DFT results

crystal  symmetry  system  theory  result  experimental value
W2IrCo2Si4  P3m1  -  optB86b-vdW  near-Fermi-level density of states (DOS, window half-width ≈ 0.2 eV) 0.596 states/eV per atom  -
Cu₄Au₃Si  No. 123  -  TM  near-Fermi-level density of states (DOS, window half-width ≈ 0.2 eV) 0.302 states/eV per atom  -
AgZrSi₂  No. 129  -  LDA  near-Fermi-level density of states (DOS, window half-width ≈ 0.2 eV) 0.448 states/eV per atom  -
Ag₃Ru₄W  No. 139  -  r2SCAN  near-Fermi-level density of states (DOS, window half-width ≈ 0.2 eV) 1.183 states/eV per atom; Hill shear modulus 80.96 GPa; Young's modulus (Voigt–Reuss–Hill average) 214.9 GPa; C11 301.7 GPa; C12 154.8 GPa; C13 176.3 GPa  -
ordered Mg₀.₈Hg₀.₂Te  No. 166  at p = 4 GPa  PBEsol  near-Fermi-level density of states (DOS, window half-width ≈ 0.2 eV) 0.214 states/eV per atom  -
FeUS₃  No. 63  uniaxial strain ∥ [001]: +2.4%  OFR2  near-Fermi-level density of states (DOS, window half-width ≈ 0.2 eV) 0.661 states/eV per atom; electron spin polarization in an energy window around E_F 98.13 %; highest spin moment of any atom 1.917 μB  -
niobium trialuminide  No. 25  -  LDA  near-Fermi-level density of states (DOS, window half-width ≈ 0.2 eV) 0.371 states/eV per atom; Fermi velocity averaged over the Fermi surface 3.899 10⁵ m/s  -
CuAu-type PtNi  -  -  HSE06  near-Fermi-level density of states (DOS, window half-width ≈ 0.2 eV) 0.363 states/eV per atom; electron spin polarization in an energy window around E_F -39.48 %; highest spin moment of any atom 1.290 μB  Ni0.5Pt0.5 (alloy, Fm-3m): ordered moment = 0.28 μB (for Ni, magnetic diffuse neutron scattering)
ordered Sc₂Al₀.₅In₀.₅Si₂  No. 83  strained +4.5% in shear between [110] and [001]  LDA  near-Fermi-level density of states (DOS, window half-width ≈ 0.2 eV) 0.377 states/eV per atom  -
Pd3Ga  Pm-3m  -  PBEsol  near-Fermi-level density of states (DOS, window half-width ≈ 0.2 eV) 0.871 states/eV per atom; Fermi velocity averaged over the Fermi surface 3.348 10⁵ m/s; Hill shear modulus 52.85 GPa; Young's modulus (Voigt–Reuss–Hill average) 145.1 GPa; C11 226.9 GPa; C12 171.1 GPa  -
Hf3PO  Cmcm  -  PBEsol  near-Fermi-level density of states (DOS, window half-width ≈ 0.2 eV) 0.535 states/eV per atom; Hill shear modulus 86.39 GPa; Young's modulus (Voigt–Reuss–Hill average) 224.1 GPa; Hill-averaged Poisson ratio 0.297; longitudinal acoustic velocity (polycrystalline average) 4.824 km/s; transverse elastic wave velocity in the polycrystal 2.593 km/s  -
PdNiBaP₄  No. 119  uniaxial strain ∥ [100]: -1.5%  HSEsol  near-Fermi-level density of states (DOS, window half-width ≈ 0.2 eV) 0.221 states/eV per atom; ΔE vs. the undeformed cell 0.985 meV atom⁻¹; uniaxial stress (tension positive) -0.936 GPa  -